Calculated properties

formula  space group  system  functional  remark  result  experiment
BaSn(PO4)2  C2/m  -  BSE on r2SCAN  -  linear dichroism in P K-edge XAS 0.77 Mb; Bethe-Salpeter exciton binding energy E_b of the first P 1s absorption peak -0.9 eV  -
LaB2C2  P4/mbm  -  PBEsol  -  calculated energy band gap 0.00 eV  -
Y2AuTe (yttrium gold telluride)  Cmcm  -  r2SCAN+rVV10  without scattering by electrons; metallic, and in good metals electrons carry most of the heat; the lattice part leaves out scattering by electrons, so may be too high  r2SCAN-BTE κ_l ∥ a at room temperature 4.79 W m⁻¹ K⁻¹; component of the lattice thermal conductivity tensor along b at room temperature (DFT-r2SCAN, BTE) 1.91 W m⁻¹ K⁻¹; κ_L along c at room temperature (r2SCAN-BTE) 6.16 W m⁻¹ K⁻¹; isotopically pure average lattice thermal conductivity at room temperature (r2SCAN, BTE) 4.33 W m⁻¹ K⁻¹; lattice thermal conductivity along the most conductive direction at room temperature (BTE, r2SCAN) 6.16 W m⁻¹ K⁻¹  -
NaCuO2  C2/m  -  Meep, on r2SCAN+U with the gap of HSE06  -  wire grid polariser extinction ratio (ER) at 365 nm 2.9 dB; optical transmittance of the wire grid at a wavelength of 365 nm 91 %  -
InSbS3  Pnma  -  HSE06  -  calculated direct gap E_g^dir 2.27 eV  -
TiNbAlC (titanium niobium aluminum carbide)  P-3m1  (0001) face  r2SCAN  -  surface energy 2.32 J/m2  -
TiMoB2 (titanium molybdenum boride)  Amm2  -  r2SCAN  -  ρ_calc 6.69 g/cm3; energy relative to the most stable decomposition products -16 meV atom⁻¹; atomisation energy per atom 6.52 eV per atom; Fermi-level density of states 0.17 per eV per atom  -
ilmenite-type TiSnO3  R-3  -  r2SCAN+rVV10  -  volume per atom 15.2 Å³ per atom  -
CuGaTeSe  Pmm2  -  HSE06  -  calculated direct gap E_g^dir 0.54 eV  CuGaTeSe (I-42d): band gap 1.5 eV (film, optical transmittance and reflectance)
hexagonal MnPtGa  -  (11-24) face  r2SCAN  -  work function 4.39 eV  -
TbCo4B (terbium cobalt boride)  P6/mmm  -  r2SCAN  -  volume per atom 12.3 Å³ per atom  -
intermetallic VMnGa5  Cmmm  -  PBEsol  -  phonon contribution to the resistivity at room temperature along the best-conducting axis 51.34 micro-ohm cm; average current spin polarisation with electron–phonon scattering alone 32 %; absolute value of the average spin polarisation of the phonon-limited current 32 %; maximum current spin polarization in any direction (electron–phonon scattering only) 56 %  -